formula	space group	case	theory	remark	result	experiment
tetragonal UCuSb2	P4/nmm	-	HSE06	-	density of states within about 0.2 eV of the Fermi level 0.387 states/eV per atom; spin polarisation near the Fermi level 54.52 %; largest spin moment on one atom 2.247 μB	-
tetragonal Pb2IrO4	I4/mmm	-	OFR2	-	formation energy -0.88 eV/atom	-
monoclinic BaVAs2O8	C2/m	-	r2SCAN	-	lattice constant a 8.209 Å; lattice constant b 5.445 Å; lattice constant c 7.778 Å; density 4.471 g/cm³; mean distance to the nearest neighbour 1.796 Å; β of the conventional cell 95.11 °	-
Mn2CuGa	F-43m	-	MVS	-	magnetic moment 0.07 μB/atom	-
orthorhombic Ga4AlB3P8	Pmm2	-	PBEsol	doubtful: the gap is so narrow that the bands may be inverted	hole mass (harmonic mean over directions) 0.256 m_e	-
orthorhombic Ga3AlPBi3	Pmm2	-	r2SCAN	-	density 6.460 g/cm³; mean distance to the nearest neighbour 2.624 Å; lattice constant a 4.315 Å; lattice constant b 4.335 Å; lattice constant c 12.29 Å; mean distance from the Bi site to its 4 nearest neighbours 2.712 Å	-
TiRu7	Fm-3m	-	PBEsol+DMFT	-	calculated band gap 0.00 eV	-
NbNi2Al	P4/mmm	-	PET-OMat-S (machine-learned potential)	-	volume 13.2 Å³/atom	-
tetragonal Ca3SiO5 (tricalcium silicate)	I4/mcm	-	HSE06	-	calculated band gap 5.73 eV	-
CoRh3As4P4	P1	-	r2SCAN	-	formation energy -0.60 eV/atom	-
rhombohedral SmOBr (samarium oxybromide)	R-3m	-	SevenNet-l3i5 (machine-learned potential)	-	volume 24.2 Å³/atom	SmOBr (P4/nmm): volume 20.50 Å³/atom (diffraction)
monoclinic Ba3N2 (barium nitride)	C2/m	-	PBEsol	-	volume 28.0 Å³/atom	-
monoclinic BaLi4Sb2	C2/m	constrained to the BaIn4Sb2 lattice	PBEsol	-	mean distance to the nearest neighbour 2.756 Å; mean distance from the Li site to its first shell of neighbours 3.079 Å	-
tetragonal YCuZnGa2	I4mm	-	r2SCAN	-	formation energy -0.48 eV/atom	-
orthorhombic BaGa2Se4	Cccm	ε_biax = +2.25% in the (010) plane	LDA	-	hole mass (harmonic mean over directions) 0.547 m_e	-
orthorhombic VW3	Immm	biaxially strained by -2.4% in the (010) plane, cell otherwise fixed	PBEsol	-	density of states within about 0.2 eV of the Fermi level 0.392 states/eV per atom; mean Fermi velocity 7.495 10⁵ m/s; energy relative to the unstrained cell 39.15 meV/atom; mean in-plane stress, positive in tension -18.17 GPa	-
tetragonal NbCoNiAl	P4/nmm	-	r2SCAN	doubtful	largest spin moment on one atom 1.463 μB; energy relative to the F-43m order -45.81 meV/atom	-
monoclinic WAlO4	C2/m	-	v2-sregTM	-	calculated band gap 1.24 eV	-
Ag2CdSiSe4	I-42m	-	PBEsol	-	volume 25.0 Å³/atom	-
AgCu2In5	Cm	-0.8% biaxial strain in the (001) plane	PBEsol	-	volume 19.8 Å³/atom	-
orthorhombic Nb6Mo5Al	Immm	-	r2SCAN	-	density of states within about 0.4 eV of the Fermi level 0.616 states/eV per atom	-
tetragonal CaAgCl4	I4/mcm	-	optB88-vdW	-	formation energy -1.70 eV/atom	-
trigonal ordered Ba0.5Sr0.5Al2O4	P-31m	-	PBEsol	-	elastic Debye temperature 491.1 K	-
monoclinic Sr6AsP2At3	C2/m	uniaxial [100] strain of -1%	r2SCAN	-	volume 36.4 Å³/atom	-
tetragonal Cr7Ir	P4/mmm	-	SevenNet-0 (machine-learned potential)	-	elastic constant C44 23.96 GPa; Poisson's ratio (Hill average) 0.435; longitudinal speed of sound in a polycrystal 5.344 km/s; transverse speed of sound in a polycrystal 1.810 km/s; elastic Debye temperature 267.8 K	-
rhombohedral NaIn2TiCl6	R-3	-	PBEsol	-	density of states within about 0.2 eV of the Fermi level 0.712 states/eV per atom; spin polarisation near the Fermi level 100 %; largest spin moment on one atom 0.864 μB	-
trigonal RaBi2O6	P-31m	constrained to the RaSb2O6 lattice	r2SCAN	-	electron effective mass 0.42 m_e	-
monoclinic K3AsP2	C2/c	uniaxial [100] strain of +0.8%	HSE06	doubtful	hole mass (harmonic mean over directions) 2.282 m_e	-
orthorhombic Fe2PdNi5	Pbam	ε_biax = +0.5% in the (001) plane	N12	-	calculated band gap 0.00 eV	-
BeCdPb2As4	I-4	-2.4% uniaxial strain along [110]	PBEsol	-	calculated band gap 0.00 eV	-
tetragonal Mg4YSe5	I4/mmm	constrained to the Mg4ScSe5 lattice	PBEsol	-	density of states within about 0.2 eV of the Fermi level 0.179 states/eV per atom	-
rhombohedral CsNa2Sb	R3m	-	PBEsol	-	calculated band gap 0.19 eV	-